crystal	space group	system	functional	remark	result	measured
Ta8Au	I4/mmm	-	optPBE-vdW	-	density of states within about 0.2 eV of the Fermi level 0.822 states/eV per atom	-
H6Li2MgZn	R3	at 12 gigapascals	r2SCANh	-	calculated band gap 4.2 eV	-
Ba3MgO	Pm-3m	(001) plane strained biaxially by +2%	SOGGA	-	density of states within about 0.2 eV of the Fermi level 0.960 states/eV per atom; energy relative to the unstrained cell 1.877 meV/atom; mean in-plane stress, positive in tension 0.526 GPa	-
Be4CN8Si3	C2	uniaxially strained by -3.6% along [001], zero transverse strain	DFT (r2SCAN)	-	mean distance to the nearest neighbour 1.609 Å; shortest distance from Be to its first shell of neighbours 1.602 Å; longest distance from Be to its first shell of neighbours 1.873 Å	-
Pt3Ta	Pm-3m	-	EAM (force field)	-	lowest optical phonon at the zone centre (negative if imaginary) 85.90 cm⁻¹	-
NbNi2Sn	Fm-3m	-	PET-OMat-S (machine-learned potential)	-	lowest optical phonon at the zone centre (negative if imaginary) 119.9 cm⁻¹	-
CuGaMg4	I422	-	PET-OMat-S (machine-learned potential)	without LO-TO splitting	top optical phonon 256 cm-1	-
GeRu2SiY	I4mm	(001) plane strained biaxially by +3%	rMS-RPBEl	doubtful: the average over energy may be far from the value at the Fermi level itself, and can even change the other way	density of states within about 0.2 eV of the Fermi level 0.457 states/eV per atom	-
S2Se4SnTiZr	Cm	-	BEEF-vdW	doubtful: the cell and its end members may not have kept one structure	energy of mixing from TiSn2S2Se4 and TiZr2S2Se4 in the C2/m structure 6.766 meV/atom	-
manganese thiogallate (MnGa2S4)	I-4	-	mBJ	-	largest spin moment on one atom 4.308 μB	-
AsAu	P4/nmm	lattice parameters set to InAs values	rVV10	-	mean distance to the nearest neighbour 2.642 Å; mean distance from the Au site to its 4 nearest neighbours 2.642 Å	-
Ge2Pb3Si3	Pmm2	-	hybrid DFT (HSE06)	-	calculated band gap 0.0 eV	-
MoNb2Zn	P4/mmm	-	PET-OMat-S (machine-learned potential)	-	shear modulus (Hill average) 59.09 GPa; Young's modulus (Hill average) 158.2 GPa; elastic constant C11 263.8 GPa; elastic constant C12 126.4 GPa; elastic constant C13 120.0 GPa; elastic constant C33 217.4 GPa	-
GaHf2N	R3m	-	DFT-PBEsol	-	resistivity times mean free path, ρλ (mean over directions) 16.07 10⁻¹⁶ Ω m²; resistivity times mean free path, ρλ (in the basal plane) 13.89 10⁻¹⁶ Ω m²; resistivity times mean free path, ρλ (along c) 23.46 10⁻¹⁶ Ω m²; Poisson's ratio (Hill average) 0.236; longitudinal speed of sound in a polycrystal 5.065 km/s; transverse speed of sound in a polycrystal 2.978 km/s	-
CaPd2Ti	P4/mmm	lattice parameters set to CaTiNi2 values	DFT (r2SCAN)	-	density of states within about 0.2 eV of the Fermi level 0.766 states/eV per atom; Drude plasma energy (mean over directions) 4.610 eV; Drude plasma energy (in the basal plane) 5.026 eV; Drude plasma energy (along c) 3.639 eV; resistivity times mean free path, ρλ (mean over directions) 10.75 10⁻¹⁶ Ω m²; resistivity times mean free path, ρλ (in the basal plane) 9.851 10⁻¹⁶ Ω m²	-
MgZn3O4	Cmmm	-2.4% uniaxial strain along [100]	PBE0	-	calculated smallest direct gap 3.905 eV	Mg0.25Zn0.75O (alloy, wurtzite, P63mc): band gap = 3.8 eV (film, 300 K, optical absorption)
N6NbTaZn4	Cm	-	r2SCAN+D3(BJ)-ATM	-	mean electronic relative permittivity 6.654; long-wavelength refractive index (mean over directions) 2.580	-
Br5Cs2HfI	I4mm	-	hybrid DFT (HSE06)	-	calculated smallest direct gap 3.847 eV	-
MgSeTe2Zn2	Imm2	-	DFT-PBEsol	-	lowest optical phonon at the zone centre (negative if imaginary) 53.39 cm⁻¹; mean electronic relative permittivity 7.311; long-wavelength refractive index (mean over directions) 2.704	-
Pt6Si4Ti	P-6m2	-	DFT (r2SCAN)	-	density 13.38 g/cm³; mean distance to the nearest neighbour 2.435 Å; lattice constant a 7.207 Å; lattice constant c 3.673 Å; mean distance from the Ti site to its 12 nearest neighbours 2.956 Å	-
CoTa5	P2/m	-	DFT-PBEsol	doubtful: it relaxed to a cell whose proportions differ from the given one's by over 8%	net moment 0.1 μB/atom	-
Mg2Zn3Se4Te	Imm2	-	hybrid DFT (HSE06)	-	calculated smallest direct gap 2.321 eV	-
BiCd2O6Y	R3	-	HISS	-	calculated smallest direct gap 3.734 eV; hole mass (harmonic mean over directions) 3.343 m_e; shear modulus (Hill average) 67.49 GPa; Young's modulus (Hill average) 177.6 GPa; elastic constant C11 277.1 GPa; elastic constant C12 140.1 GPa	-
Co3GeNiSi3	R3	-	DFT (r2SCAN)	-	density 7.397 g/cm³; mean distance to the nearest neighbour 2.314 Å; lattice constant a 6.272 Å; lattice constant c 7.758 Å; mean distance from the Ni site to its 13 nearest neighbours 2.546 Å	-